Q: What does G0W0@r2SCAN give for InOI (space group Pmmn) (start: r²SCAN)?
A: The minimum direct band gap Eg (G0W0 on r2SCAN) is 2.88 eV and the Eg,dir − Eg (G0W0 on r2SCAN) is 0.23 eV.

Task: estimate the G0W0@r2SCAN result for InGa₃Se₄ (space group R3m) (start: r²SCAN).
Answer: minimum direct band gap Eg (G0W0 on r2SCAN) 1.92 eV and Eg,dir − Eg (G0W0 on r2SCAN) 0.00 eV

Q: What does G0W0@r2SCAN give for ThZr(CN₂)N₂ (space group R3m) (start: r²SCAN)?
A: The minimum direct band gap Eg (G0W0 on r2SCAN) is 2.71 eV and the Eg,dir − Eg (G0W0 on r2SCAN) is 0.00 eV.

Measurements on RbCl (Fm-3m) find a band gap of 8.2 eV (NaCl type).
Task: estimate the G0W0@r2SCAN result for rock salt RbCl (start: r²SCAN).
Answer: minimum direct band gap Eg (G0W0 on r2SCAN) 8.32 eV and Eg,dir − Eg (G0W0 on r2SCAN) 0.00 eV

Q: What does G0W0@r2SCAN give for Nd2Ti2O7 (space group P21) (start: r²SCAN) (remark: 4f levels left out)?
A: The minimum direct band gap Eg (G0W0 on r2SCAN) is 4.93 eV and the Eg,dir − Eg (G0W0 on r2SCAN) is 0.00 eV.

Task: estimate the G0W0@r2SCAN result for Zn₃ScGaO₆ (space group R3m).
Answer: minimum direct band gap Eg (G0W0 on r2SCAN) 3.89 eV and Eg,dir − Eg (G0W0 on r2SCAN) 0.00 eV

Q: What does G0W0@r2SCAN give for Cs2SrP6 (space group P6/m) (start: r²SCAN)?
A: The minimum direct band gap Eg (G0W0 on r2SCAN) is 1.77 eV and the Eg,dir − Eg (G0W0 on r2SCAN) is 0.00 eV.

Q: What does G0W0@r2SCAN give for Be₂SiS₄ (space group I4̄2m)?
A: The minimum direct band gap Eg (G0W0 on r2SCAN) is 4.53 eV and the Eg,dir − Eg (G0W0 on r2SCAN) is 0.04 eV.

Q: What does G0W0@r2SCAN give for LiCaAs (space group Pnma)?
A: The minimum direct band gap Eg (G0W0 on r2SCAN) is 2.35 eV and the Eg,dir − Eg (G0W0 on r2SCAN) is 0.00 eV.

Q: What does G0W0@r2SCAN give for NaZnVO₄ (space group Pc)?
A: The minimum direct band gap Eg (G0W0 on r2SCAN) is 5.92 eV and the Eg,dir − Eg (G0W0 on r2SCAN) is 0.00 eV.

Task: estimate the G0W0@r2SCAN result for Ag₂AlBSe₄ (space group I4̄).
Answer: minimum direct band gap Eg (G0W0 on r2SCAN) 2.63 eV and Eg,dir − Eg (G0W0 on r2SCAN) 0.03 eV

Task: estimate the G0W0@r2SCAN result for Ca₅MgP₄ (space group Pmn2₁) (start: r²SCAN).
Answer: minimum direct band gap Eg (G0W0 on r2SCAN) 2.61 eV and Eg,dir − Eg (G0W0 on r2SCAN) 0.00 eV

Task: estimate the G0W0@r2SCAN result for Rb₂Th₂P₃F (space group R3̄m).
Answer: minimum direct band gap Eg (G0W0 on r2SCAN) 1.82 eV and Eg,dir − Eg (G0W0 on r2SCAN) 0.13 eV

Q: What does G0W0@r2SCAN give for PbLuInS₄ (space group Pnma) (start: r²SCAN)?
A: The minimum direct band gap Eg (G0W0 on r2SCAN) is 2.84 eV and the Eg,dir − Eg (G0W0 on r2SCAN) is 0.40 eV.

Task: estimate the G0W0@r2SCAN result for KB₅C (space group P4mm).
Answer: minimum direct band gap Eg (G0W0 on r2SCAN) 2.17 eV and Eg,dir − Eg (G0W0 on r2SCAN) 0.08 eV

Measurements on SrTa2O6 (Pnma) find a band gap of 4.4 eV (orthorhombic).
Task: estimate the G0W0@r2SCAN result for alpha-SrTa₂O₆.
Answer: minimum direct band gap Eg (G0W0 on r2SCAN) 5.28 eV and Eg,dir − Eg (G0W0 on r2SCAN) 0.00 eV

In experiments on Na2Nb4O11 (C2/c), the band gap is 3.6 eV (powder).
Q: What does G0W0@r2SCAN give for Na₂Nb₄O₁₁ (space group P1) (start: r²SCAN)?
A: The minimum direct band gap Eg (G0W0 on r2SCAN) is 3.78 eV and the Eg,dir − Eg (G0W0 on r2SCAN) is 0.00 eV.

Q: What does G0W0@r2SCAN give for SrTa₄O₁₁ (space group P6₃22) (start: r²SCAN)?
A: The minimum direct band gap Eg (G0W0 on r2SCAN) is 5.54 eV and the Eg,dir − Eg (G0W0 on r2SCAN) is 0.12 eV.

Task: estimate the G0W0@r2SCAN result for LiSi₂As₃ (space group Cc).
Answer: minimum direct band gap Eg (G0W0 on r2SCAN) 1.65 eV and Eg,dir − Eg (G0W0 on r2SCAN) 0.20 eV

Q: What does G0W0@r2SCAN give for MgZnCl₄ (space group I4̄) (start: r²SCAN)?
A: The minimum direct band gap Eg (G0W0 on r2SCAN) is 7.70 eV and the Eg,dir − Eg (G0W0 on r2SCAN) is 0.00 eV.

Task: estimate the G0W0@r2SCAN result for NaAuTe (space group Pnma) (start: r²SCAN).
Answer: minimum direct band gap Eg (G0W0 on r2SCAN) 2.62 eV and Eg,dir − Eg (G0W0 on r2SCAN) 0.18 eV

Task: estimate the G0W0@r2SCAN result for CaMgP2Se6 (space group R3).
Answer: minimum direct band gap Eg (G0W0 on r2SCAN) 3.74 eV and Eg,dir − Eg (G0W0 on r2SCAN) 0.00 eV

Q: What does G0W0@r2SCAN give for K₂Th₂P₃F (space group R3̄m)?
A: The minimum direct band gap Eg (G0W0 on r2SCAN) is 1.79 eV and the Eg,dir − Eg (G0W0 on r2SCAN) is 0.11 eV.

Q: What does G0W0@r2SCAN give for Cs2Se (space group Pnma)?
A: The minimum direct band gap Eg (G0W0 on r2SCAN) is 3.78 eV and the Eg,dir − Eg (G0W0 on r2SCAN) is 0.00 eV.

Q: What does G0W0@r2SCAN give for K₂CdSn (space group Cmcm) (start: r²SCAN)?
A: The minimum direct band gap Eg (G0W0 on r2SCAN) is 0.71 eV and the Eg,dir − Eg (G0W0 on r2SCAN) is 0.30 eV.

Task: estimate the G0W0@r2SCAN result for Rb2HgTe2 (space group Ibam).
Answer: minimum direct band gap Eg (G0W0 on r2SCAN) 2.69 eV and Eg,dir − Eg (G0W0 on r2SCAN) 0.08 eV

Q: What does G0W0@r2SCAN give for NaPd₂S₃ (space group P6₃mc) (start: r²SCAN)?
A: The minimum direct band gap Eg (G0W0 on r2SCAN) is 1.79 eV and the Eg,dir − Eg (G0W0 on r2SCAN) is 0.08 eV.

Measurements on SrO (Fm-3m) find a smallest direct gap of 5.79 eV (NaCl type, single crystal, 2 K, direct gap at X point).
Task: estimate the G0W0@r2SCAN result for rock salt SrO (space group Fm3̄m) (start: r²SCAN).
Answer: minimum direct band gap Eg (G0W0 on r2SCAN) 5.73 eV and Eg,dir − Eg (G0W0 on r2SCAN) 0.12 eV

Q: What does G0W0@r2SCAN give for Cs2Mg(TeO3)2 (space group R-3m) (start: r²SCAN)?
A: The minimum direct band gap Eg (G0W0 on r2SCAN) is 6.28 eV and the Eg,dir − Eg (G0W0 on r2SCAN) is 0.00 eV.

Q: What does G0W0@r2SCAN give for LiMo2Te4F (space group P63/mmc) (start: r²SCAN)?
A: The minimum direct band gap Eg (G0W0 on r2SCAN) is 1.45 eV and the Eg,dir − Eg (G0W0 on r2SCAN) is 0.13 eV.

Task: estimate the G0W0@r2SCAN result for LaAs₂ (space group Cc) (start: r²SCAN).
Answer: minimum direct band gap Eg (G0W0 on r2SCAN) 1.39 eV and Eg,dir − Eg (G0W0 on r2SCAN) 0.29 eV

In the lab, PbF2 (cubic, Fm-3m) shows a band gap of 5.0 eV.
Task: estimate the G0W0@r2SCAN result for PbF2 (space group P-3m1) (start: r²SCAN).
Answer: minimum direct band gap Eg (G0W0 on r2SCAN) 5.37 eV and Eg,dir − Eg (G0W0 on r2SCAN) 0.97 eV